Calculated properties

AlKSe2 in R-3m by PBEsol (remark: without LO-TO splitting) => highest optical phonon frequency at Γ 358 cm^-1
Pt4LaCa in Immm by r²SCAN (remark: without LO-TO splitting) => highest optical phonon frequency at Γ 193 cm^-1
WTaSe3Te in P3m1, +4.5% shear strain between [0001] and [1-100] by rVV10 (remark: without LO-TO splitting) => highest optical phonon frequency at Γ 273 cm^-1
CClN in Pmmn, at 6 GPa by LDA (remark: without LO-TO splitting) => highest optical phonon frequency at Γ 2256 cm^-1 [experimental value: CClN (Pmmn) at ambient pressure: highest zone-centre phonon = 2210 cm⁻¹ (polycrystal, 78 K, Raman)]
ordered Ga0.25In0.75P0.75Sb0.25 in Cm by HSE06 (remark: without LO-TO splitting) => highest optical phonon frequency at Γ 316 cm^-1
SnMg6O8 in Fm-3m by r²SCAN (remark: without LO-TO splitting) => highest optical phonon frequency at Γ 637 cm^-1
GaKSi in P-6m2 by r²SCAN (remark: without LO-TO splitting) => highest optical phonon frequency at Γ 380 cm^-1
GaAlSSe2 in Cc, -4.5% biaxial strain in the (001) plane, other dimensions held by PBEsol (remark: without LO-TO splitting) => highest optical phonon frequency at Γ 489 cm^-1
Sc3Te2Se in P-3m1, -3% uniaxial strain along [0001] by r²SCAN (remark: without LO-TO splitting) => highest optical phonon frequency at Γ 233 cm^-1
TlPbTeBr in R3m by PET-OMAD-S (machine-learned potential) (remark: without LO-TO splitting) => highest optical phonon frequency at Γ 117 cm^-1
2H-NbS2 in P63/mmc, +3% uniaxial strain along [11-20], other dimensions held by rVV10 (remark: without LO-TO splitting) => highest optical phonon frequency at Γ 369 cm^-1 [experimental value: unstrained NbS2 (3-layer polytype, R3m): highest zone-centre phonon = 450 cm⁻¹ (Raman spectroscopy)]
MgHgSi2P4 in I-4 by r²SCAN (remark: without LO-TO splitting) => highest optical phonon frequency at Γ 480 cm^-1